First-principles data

| Compound | Space group | Case | Method | Volume per atom [A^3/atom] | measured |
|---|---|---|---|---|---|
| β-MnO2 | - | - | MACE-MPA-0 (machine-learned potential) | 9.8 | volume = 9.25 Å³/atom (diffraction) |
| AlB2-type HfB2 | P6/mmm, hexagonal | uniaxial strain ε = -1.6% along [0001] | MACE-MPA-0 (machine-learned potential) | 9.9 | unstrained HfB2 (P6/mmm): volume = 9.90 Å³/atom (diffraction) |
| Hf3Si3N8 | C2, monoclinic | - | DFT (PBEsol) | 11.5 | - |
| Sn2PbZrO6 (tin lead zirconium oxide) | Fm-3m, cubic | - | DFT (PBEsol) | 14.5 | - |
| Pb3Zr2HfO9 (lead zirconium hafnium oxide) | Pm, monoclinic | - | MACE-MPA-0 (machine-learned potential) | 15.0 | - |
| tetragonal Cu2CdGeSe4 | - | (001) biaxial strain, ε = -2.4% | DFT-LDA | 21.8 | - |
| Ga6AlP2As5 | Cm, monoclinic | uniaxial strain ε = -0.5% along [100] | DFT (PBE) | 22.8 | - |
| fluorite-type CoSi2 | Fm-3m | - | r2SCAN meta-GGA | 12.5 | volume = 12.87 Å³/atom (diffraction) |
| Ge2SnSiO8 | P1, triclinic | (001) biaxial strain, ε = -2.25% | DFT (PBEsol) | 16.5 | - |
| full-Heusler NbFe2Al | - | - | DFT (PBEsol) | 12.5 | - |
| AgNbS3 (silver niobium sulfide) | R3c, rhombohedral | uniaxial strain ε = +2.4% along [1-100] | DFT (PBEsol) | 19.7 | - |
| Cs4GaVCl12 (cesium gallium vanadium chloride) | R-3m, rhombohedral | - | SevenNet-0 (machine-learned potential) | 32.6 | - |